compound, symmetry, method, result, expt.
PtSi, I4/mcm, PBEsol + SOC, plasma energy (a) 2.2 eV; plasma energy (c) 3.8 eV, "PtSi (Pnma): plasma energy = 3.69 eV (film, IR ellipsometry)"
PrAuAl, Pnma, DFT-r2SCAN, plasma energy (a) 3.1 eV; plasma energy (b) 3.5 eV; plasma energy (c) 2.8 eV, -
half-Heusler MgCuSn, -, DFT-r2SCAN, plasma energy 7.1 eV; root mean square Fermi speed 1.08 ×10⁶ m/s; coupling weighted logarithmic mean phonon energy 16 meV; coupling weighted root mean square phonon energy 19 meV; lambda times mean square phonon energy 98 meV²; phonon energy below which half of lambda lies 17 meV, -
SrLaAg2Ge2, P-3m1, DFT-r2SCAN, plasma energy (a) 3.5 eV; plasma energy (c) 1.2 eV, -
BaIrGe3, I4mm, DFT-r2SCAN, plasma energy (a) 3.6 eV; plasma energy (c) 4.4 eV, -
NdCuSi, P6_3/mmc, DFT-r2SCAN, plasma energy 2.9 eV; root mean square Fermi speed 0.39 ×10⁶ m/s; states of both spins at Fermi level 0.44 per eV per atom; electron phonon coupling lambda 0.31; transport electron phonon coupling 0.35; phonon energy below which half of the transport coupling lies 16 meV, -
CaCu5-type SrCu5, P6/mmm, DFT-r2SCAN, plasma energy 5.9 eV; root mean square Fermi speed 0.67 ×10⁶ m/s; states of both spins at Fermi level 0.45 per eV per atom; electron phonon coupling lambda 0.29; transport electron phonon coupling 0.30; phonon energy below which half of the transport coupling lies 15 meV, -
Sc4RhPd3, P4/mmm, DFT-r2SCAN, plasma energy 5.9 eV; root mean square Fermi speed 0.62 ×10⁶ m/s; coupling weighted logarithmic mean phonon energy 12 meV; coupling weighted root mean square phonon energy 16 meV; lambda times mean square phonon energy 87 meV²; phonon energy below which half of lambda lies 10 meV, -
TiAl3-type TaPd3, -, DFT-r2SCAN, plasma energy (a) 4.8 eV; plasma energy (c) 4.1 eV, -
3R-CaSi2, R-3m, DFT-r2SCAN, plasma energy 2.1 eV; root mean square Fermi speed 0.37 ×10⁶ m/s; states of both spins at Fermi level 0.27 per eV per atom; electron phonon coupling lambda 0.14; transport electron phonon coupling 0.21; phonon energy below which half of the transport coupling lies 28 meV, -
TiW3, P4/mmm, PBEsol + SOC, plasma energy (a) 6.8 eV; plasma energy (c) 6.9 eV, -
WRu7, P-6m2, DFT-r2SCAN, plasma energy 6.0 eV; root mean square Fermi speed 0.47 ×10⁶ m/s; states of both spins at Fermi level 0.87 per eV per atom; electron phonon coupling lambda 0.53; transport electron phonon coupling 0.49; phonon energy below which half of the transport coupling lies 24 meV, -